DFT results

At the GGA-PBEsol level, w-AlN:Lu with Lu at 25% of cation sites (no applied stress, one quasirandom Al36Lu12N48 supercell, single-domain homogeneous reversal by way of the h-BN-type structure) (remark: not checked against measurements) shows a polarisation switching barrier of 152.4 meV per formula unit, an end-point energy difference of the switching path (final minus initial) at fixed dopant arrangement of 6.9 meV per formula unit and a Psp (half the switching charge along c) of 114.1 μC cm⁻².
According to HISS, the F_O defect in a-In-Ga-Zn-O with a cation ratio of In:Ga:Zn = 1:2:1 (O site, d(Ga–O) = 1.84, 1.87 Å and d(Zn–O) = 2.33 Å in the defect-free cell) (remark: a learned potential made the glass; not checked against measurements; one site in one model) has an O vacancy filling energy relative to ½F2 (q = 0 empty, q = +1 filled, EF at the CBM, negative if exothermic) of -4.46 eV and an O vacancy filling energy relative to ½F2 (q = +2 empty, q = +1 filled, EF at the CBM, negative if exothermic) of -5.39 eV.
According to r²SCAN, Si_Zr in rock-salt zirconium nitride (remark: not checked against measurements) has an elastic dipole P, with Pij = P δij (positive for expansion of the host) of -10.4 eV.
At the GGA-PBEsol level, Be_Rh in rhodium (remark: this method missed its lab check) shows a relaxation volume of -3.5 Å3, a slope of the defect formation energy versus biaxial strain in the (111) plane (tensile positive) of 96 meV/% and a ∂E_form/∂ε for [100] uniaxial loading with free lateral relaxation, tensile strain positive of 25 meV/%.
According to r²SCAN, F at the asymmetric 61.9° grain boundary (1 -5 5)/(-7 -1 1) (Σ17) in fluorite CoSi2 (lowest-energy configuration from the search, coverage 3.96 nm⁻²) (remark: the solute changed the boundary's structure; a lower structure may exist) has a d_min(F-Si) of 1.62 Å, a ⟨q_Bader⟩ of solute F of -0.91 e and a Voronoi volume averaged over the fluorine impurity atoms of 15.7 Å3.
According to transition-state theory on r²SCAN+rVV10, butanethiol adsorbed on bare TiN(100) (1.16 nm² cell, gas at 10 Pa) (remark: not checked against measurements) has a log10 θeq of the intact molecule at 250 °C, neglecting reactions of -3.9.
At the LAK level, an O vacancy in a stack of monoclinic HfO2(001) sandwiched between TaN(001) electrodes (at interface 1, 2.0 Å away from the last atomic plane of the electrode, bonded to 2×Hf and 1×Ta, 7.5×10¹³ cm⁻²) (remark: one site in one model; the defect moves or rebonds away from this site; not checked against measurements) shows a defect formation energy at the electrode Fermi level, referenced to O2 molecules of 4.86 eV, a ΔE_scav for O from this site to an interstitial position in the bulk-like part of the electrode (< 0 favourable) of 2.73 eV, a scavenging energy for moving this site's O into an existing N vacancy in the electrode (negative = favourable) of 2.68 eV and a segregation energy of this site's O to the nearer interface (negative = segregation favored) of -1.37 eV.
According to rev-vdW-DF2, the band of the bend of OH bonded to Si (mixed with the motion of the slab's own bonds; the higher in wavenumber of 2 such; 2 modes per cell) at the reacting site before the step O-H* + SiMe3Cl → O-SiMe2Cl* + CH4 on α-cristobalite SiO2(101) with 4.9 single silanols per nm² (1.6 nm² cell) (remark: such values missed their lab check in r2SCAN+rVV10) has an intensity-weighted average harmonic wavenumber of 976 cm⁻¹.
At the r²SCAN level, LaPdGa6 in P4/mmm shows a unit-cell edge length a of 4.392 Å and a cell parameter along the c axis of 7.872 Å. Experiment gives LaPdGa6 (P4/mmm) a = 4.376, c = 7.923 Å (single crystal, single-crystal X-ray diffraction).
According to r²SCAN ΔSCF on r²SCAN+rVV10 geometries, a surface Ti atom (bonded to 7 Si, and to C and Co of the adsorbate; 0.1 Å below the adsorbate-free surface's top heavy atom) beside intact adsorbed CoCp(CO)2 on clean (001)-oriented C54 TiSi2 surface (adsorption density 0.64 nm⁻²) (remark: its lab check passed, but had no case like this; the thin slab distorts; the surface is metastable, as it has a lower form; at best metastable, as a reacted form is lower; a bond of the surface opens) has a binding energy offset of the titanium 2p3/2 photoemission peak from the substrate's own peak of 0.54 eV, a Ti 2p3/2 initial-state shift vs. the substrate line of 0.78 eV and a final-state (screening) contribution to the Ti 2p3/2 binding energy shift from the substrate line of -0.24 eV.
According to r²SCAN, an O atom (bonded to 1 Ga and 2 Zn; 1.80 Å from the defect) at interstitial H (charge -1; as a hydroxyl; nearest metals Zn at 2.1 Å, Ga at 2.4 Å, In at 2.5 Å, Zn at 2.6 Å and Zn at 2.7 Å) in am-InGaZnO4 (remark: such values missed their lab check; a learned potential made the glass; metals trap two of the electrons, and in HSE06 such forms are almost never as stable as charge +1; includes a lasting rearrangement of the glass) has a C_Q(¹⁷O) of 5.06 MHz and an EFG tensor asymmetry of 0.53.
According to r²SCAN+rVV10, a substrate-free HfO2 film 8 cation layers thick, cut parallel to the (210) plane of the antipolar Pbca crystal (indices based on a 10.0 × 5.2 × 5.0 Å unit cell, bare surfaces) (remark: not checked against measurements) has a γ_surf (mean of both faces) of 2.06 J/m^2, an energy above the bulk monoclinic (P21/c) polymorph of 609.1 meV per cation, a parent-crystal ΔE vs. bulk monoclinic (P21/c) of 24.0 meV per cation and a magnitude of the vacuum-level step across the film of 0.00 eV.
At the ωB97X-D3(BJ) level, gaseous V(OMe)2⁻ (triplet, anion of: dimethoxovanadium) shows a V partial atomic charge (Hirshfeld) of -0.22 e, a net Hirshfeld charge per methoxo group of -0.39 e, a Hirshfeld spin on V of 2.11 and a net Hirshfeld spin per methoxy fragment of -0.06.
According to ωB97M-V//ωB97X-D3(BJ), the gas-phase dissociation Ir(acac) → Ir + acac (acac: acetylacetonato) (remark: not checked against measurements; includes a large, rough spin-orbit shift) has a dissociation energy at 0 K of 3.09 eV.
At the GGA-PBEsol level, the (V_Cu + Ni_Cu) complex in copper (lowest-energy structure on the migration pathway) (remark: a rival form or path lies close; this method missed its lab check) shows a relaxation volume of -5.2 Å3.
At the RPBE + harmonic transition-state theory on rescaled r²SCAN geometries and vibrations level, B migration by the interstitial mechanism in TiAl in P4/mmm (in the slowest direction, within the (001) plane) (remark: not checked against measurements; run without spin, though r2SCAN would give the crystal moments) shows a common logarithm of the diffusion constant in m² s⁻¹ at 100 °C of -33.2, a common logarithm of the diffusion constant in m² s⁻¹ at 400 °C of -20.8, a common logarithm of the diffusion constant in m² s⁻¹ at 800 °C of -15.0, a diffusion Ea (local Arrhenius slope, 400 °C) of 2.07 eV and a log10 D0 (D0 in m²/s, T = 400 °C) of -5.3.